First-principles data

| Formula | Symmetry | expt. | Theory | Result |
|---|---|---|---|---|
| ditechnetium heptoxide (Tc₂O₇) | Pbca, No. 61 | - | HSE06 hybrid DFT | theoretical smallest valence-to-conduction band separation at the same k-point 3.99 eV |
| BaMg₂S₃ | Cmc2₁, No. 36 | - | r2SCAN meta-GGA | shear modulus 13 GPa; Young modulus 36 GPa |
| KCaBi | P4/nmm | - | r²SCAN+rVV10 | cell volume per atom 40.0 Å^3/atom |
| Rb₂NiCl₆ | Fm3̄m, No. 225 | - | HSE06 hybrid DFT | theoretical E_gap 1.66 eV |
| ThRu2B2C | I4/mmm | - | r2SCAN meta-GGA | cell volume per atom 12.8 Å^3/atom |
| HfRuGe | P-62m | - | r2SCAN meta-GGA | net magnetic moment μ 0.00 μB/atom |
| ZnInAsTe | R3m, No. 160 | - | r²SCAN+rVV10 | cell volume per atom 28.2 Å^3/atom |
| CaCd₂As₂ | P3̄m1, No. 164 | volume 23.99 Å³/atom (diffraction) | HSE06 hybrid DFT | cell volume per atom 24.4 Å^3/atom |
| Y₄Ga₂Te₃ | P3̄m1, No. 164 | - | r²SCAN+rVV10 | cell volume per atom 26.2 Å^3/atom |
| zirconium(III) chloride (ZrCl₃) | P6₃/mcm, No. 193 | ZrCl3 (C2/m): volume 40.84 Å³/atom (diffraction) | r²SCAN+rVV10 | cell volume per atom 26.2 Å^3/atom |
| LaBiI₂F | P3m1, No. 156 | - | r2SCAN meta-GGA | density ρ 5.92 g/cm³; E_hull (compound itself excluded from the hull) 16 meV atom⁻¹; E_coh per atom 4.07 eV atom⁻¹ |
| chalcopyrite silver indium disulfide | - | volume 24.16 Å³/atom (diffraction) | r²SCAN+rVV10 | cell volume per atom 24.2 Å^3/atom |